compound; symmetry; case; lab value; method; remark; result
PtHfTeSe6; P-3m1; -; -; r2SCAN+rVV10; -; V/N 24 Å^3/atom
hafnium tantalum nitride HfTaN3; R-3, #148; -; -; r2SCANh; -; computed bandgap 2.8 eV
bismuth indium telluride BiIn3Te6; R-3m, #166; -; -; r2SCAN+rVV10; -; magnetic moment 0.0 Bohr magnetons per atom
radium tin tungsten oxide RaSnWO6; P-1, #2; -; -; DFT-r2SCAN; -; "density ρ 7.11 g cm⁻³; formation energy with respect to competing phases 68 meV per atom; cohesive energy Ec 5.74 eV atom⁻¹"
intermetallic Fe4Co3Ni; P4/mmm, #123; (101) surface; -; DFT-r2SCAN; -; workfunction 4.3 eV
LiFeP2O7 (lithium iron(III) pyrophosphate); P-1, #2; -; LiFeP2O7 (P21): volume = 11.51 Å³/atom (diffraction); r2SCAN+U; -; V/N 12 Å^3/atom
BaTh2P2Se2; I-4; -; -; r2SCAN+rVV10; -; magnetic moment 0.0 Bohr magnetons per atom
AgMoPO4F2; C2, #5; -; -; r2SCAN+U; -; "site magnetic moment (max.) 1.06 μB; saturation magnetic polarisation Js 0.00 T; energy by which FM order is favored over the best competing order -1 meV per magnetic atom"
orthorhombic copper germanate; -; -; highest zone-centre phonon = 879 cm⁻¹ (Raman scattering); harmonic phonons (r2SCAN+U+rVV10, with PBEsol+U's Born charges); -; "lowest ω_opt(Γ) (r2SCAN+U, < 0 if imaginary) 58 cm^-1; ω_max(Γ) (r2SCAN+U, no LO-TO splitting) 865 cm^-1; min ωph(q) over cell-doubling q (r2SCAN+U, < 0 if imaginary) 40 cm^-1; imaginary soft-mode frequency from r2SCAN with a Hubbard U correction (most negative value, 0 if none) 0 cm^-1; highest r2SCAN+U phonon frequency 882 cm^-1; average vibrational frequency from r2SCAN with a Hubbard U correction 394 cm^-1"
Fe3O2F4; P42/mnm, #136; -; -; DFT-r2SCAN; -; "shear modulus G 56.6 GPa; Young modulus 151 GPa"
KNa13LaTcSi4O20; I-4, #82; -; -; DFT-r2SCAN; -; V/N 13 Å^3/atom
ZnAl2SiO6; Aem2, #39; -; -; DFT-r2SCAN; -; V/N 9 Å^3/atom
molybdenum antimonide MoSb; Pnma, #62; -; -; r2SCAN+rVV10; -; magnetic moment 0.0 Bohr magnetons per atom
Sc2Ir2B; Cmcm; -; -; DFT-r2SCAN; -; V/N 15 Å^3/atom
scandium nickel hydride ScNi3H; Pm-3m, #221; double counting: fixed, bands: pbesol, kelvin: 600; -; PBEsol+DMFT at 600 K with a fixed double counting; -; minimum of the magnetic-ion character at the VBM and at the CBM (DMFT, 0 if gapless or if the gap is set by a wide band) 0.00 %
copper magnesium iron oxide CuMgFeO4; Imma, #74; -; -; r2SCAN+U; -; V/N 11 Å^3/atom
scandium molybdenum oxide Sc2MoO5; C2/m, #12; -; -; DFT-r2SCAN; -; computed smallest valence-to-conduction band separation at the same k-point 0.36 eV
magnesium molybdenum oxide MgMo2O4; I-4m2, #119; -; -; DFT-r2SCAN; -; V/N 11 Å^3/atom
Mn2NiGa; I4/mmm; -; -; DFT-r2SCAN; the magnetic order is undecided; magnetic moment 0.0 Bohr magnetons per atom
iron gallium germanide FeGa2Ge; P42/mnm, #136; -; -; DFT-r2SCAN; -; formation energy from the elements 0.0 eV atom⁻¹
ordered Ga1.5Al0.5O3; P21/m, #11; -; -; DFT-r2SCAN; -; magnetic moment 0.0 Bohr magnetons per atom
aluminum molybdenum oxide Al2MoO6; P-31m, #162; -; -; DFT-r2SCAN; -; V/N 9 Å^3/atom
Ca2PtGeP4; P1, #1; -; -; DFT-r2SCAN; -; magnetic moment 0.0 Bohr magnetons per atom
magnesium chromium arsenide MgCrAs; P4/nmm, #129; -; -; r2SCAN+rVV10; -; "density ρ 4.80 g cm⁻³; formation energy with respect to competing phases 61 meV per atom; cohesive energy Ec 3.34 eV atom⁻¹; total density of states (TDOS) at EF 0.03 per eV per atom"
lanthanum bismuth oxide LaBiO2; R-3m, #166; -; -; r2SCAN+rVV10; -; "density ρ 7.54 g cm⁻³; formation energy with respect to competing phases 155 meV per atom; cohesive energy Ec 5.60 eV atom⁻¹; total density of states (TDOS) at EF 0.14 per eV per atom"
iron silicide FeSi3; Pm-3m, #221; -; -; DFT-r2SCAN; -; "density ρ 4.40 g cm⁻³; formation energy with respect to competing phases 152 meV per atom; cohesive energy Ec 4.73 eV atom⁻¹; total density of states (TDOS) at EF 0.22 per eV per atom"
intermetallic HfMn; Pm-3m, #221; -; -; DFT-r2SCAN; -; "site magnetic moment (max.) 3.29 μB; saturation magnetic polarisation Js 0.78 T; magnitude of the spin polarization at the Fermi level 59 %; energy by which FM order is favored over the best competing order 4 meV per magnetic atom"
barium lanthanum tin telluride BaLa2SnTe2; C2/c, #15; -; -; DFT-r2SCAN; -; computed bandgap 0.0 eV
magnesium vanadium sulfide Mg2V3S5; C2/c, #15; -; -; DFT-r2SCAN; -; formation energy from the elements -1.4 eV atom⁻¹
potassium silver molybdenum sulfide K8Ag2MoS8; C2, #5; -; -; DFT-r2SCAN; -; formation energy from the elements -1.0 eV atom⁻¹
hexagonal CsMgCl3; P63/mmc; (10-10) surface; -; DFT-r2SCAN; -; surface energy σ 0.1 J/m2
IrO2 (iridium oxide); Pa-3, #205; -; -; DFT-r2SCAN; -; "shear modulus G 158.8 GPa; Young modulus 409 GPa"